DFT results

## In2Ga2AlSb5 (No. 44)
TASK results
calculated band gap: 0.73 eV

## Ga4BAs5 (No. 82)
DFT-HSE06 results
calculated band gap: 1.86 eV

## BaSiP2O8 (C2/m)
DFT-r2SCAN results
calculated band gap: 6.22 eV

## TiRuPdGa (I-4m2), on the lattice of ZrRuPdGa
DFT-HSE06 results
calculated band gap: 0.00 eV

## Zn5Se4Te (C2/m)
HISS+SOC results
calculated band gap: 0.00 eV

## Li3Cl2At (No. 44), +2.4% biaxial strain in the (001) plane, other dimensions held
rev-vdW-DF2 results
calculated band gap: 3.23 eV

## Ga2Al5P4Bi3 (No. 160)
DFT (LDA) results
calculated band gap: 0.00 eV

## BaZrWO6 (No. 149)
DFT-HSE06 results
calculated band gap: 4.95 eV

## YAsO4 (No. 88), on the lattice of ScAsO4
DFT-HSE06 results
calculated band gap: 6.97 eV

## LiYS2 (No. 160)
DFT-HSE06 results
calculated band gap: 2.99 eV

## CaMnRhP2 (No. 119), +1% uniaxial strain along [100], other dimensions held
DFT-PBEsol results
calculated band gap: 0.00 eV

## In5P2Bi3 (I-4m2)
DFT-HSE06 results
calculated band gap: 0.00 eV

## TaCo2In (No. 225)
DFT (LDA) results
calculated band gap: 0.00 eV

## Hf2ZrNbN4 (P-6m2)
DFT-HSE06 results
calculated band gap: 0.00 eV

## TiNi6In (No. 123)
DFT (LDA) results
calculated band gap: 0.00 eV

## MgCd5S4Te2 (No. 8)
DFT-HSE06 results
calculated band gap: 1.67 eV

## Mg2C (No. 225), +1.5% biaxial strain in the (001) plane
DD-r²SCANH results
calculated band gap: 1.61 eV

## Ba2SiS4 (No. 40)
DFT-PBEsol results
calculated band gap: 2.99 eV

## GaAl3N4 (No. 38), -1% uniaxial strain along [100]
evGW0@PBEsol results
calculated band gap: 4.64 eV
experiment: Al0.75Ga0.25N (alloy, wurtzite, P63mc): band gap 5.25 eV (film, 300 K, deep-UV photoluminescence)

## Mg2InSbN4 (Pmn21)
r²SCAN+D3(BJ) results
calculated band gap: 1.53 eV

## CdInSbS (No. 160)
r²SCAN0 results
calculated band gap: 1.19 eV

## tetradymite-type Hf2PTe2
optB88-vdW results
calculated band gap: 0.00 eV

## RbLiHgF6 (No. 149)
HSEsol results
calculated band gap: 0.00 eV

## WRuIrRh (No. 47), on the lattice of WRuIrCo
DFT-PBEsol results
calculated band gap: 0.00 eV

## CsCu2BiCl6 (No. 148), -3% uniaxial strain along [0001]
EV93 results
calculated band gap: 2.15 eV

## PbSi3CGe3 (Amm2), +1.5% biaxial strain in the (010) plane
HSE12s results
calculated band gap: 0.00 eV

## Sc4Zr2Bi2ON (I4/mmm)
DFT (LDA) results
calculated band gap: 0.00 eV

## YLuRu4Ge2Si2 (No. 38)
HISS+SOC results
calculated band gap: 0.00 eV

## ZrGa2Si (No. 123)
DFT-HSE06 results
calculated band gap: 0.00 eV

## Bi2O2S (No. 164), +2% biaxial strain in the (0001) plane, other dimensions held
DFT-HSE06 results
calculated band gap: 2.34 eV

## CuAu-ordered GaAlN2 (No. 115), at 6 GPa
DD-r²SCANH results
calculated band gap: 5.04 eV

## PbHfSe3 (No. 2)
DD-r²SCANH results
calculated band gap: 1.08 eV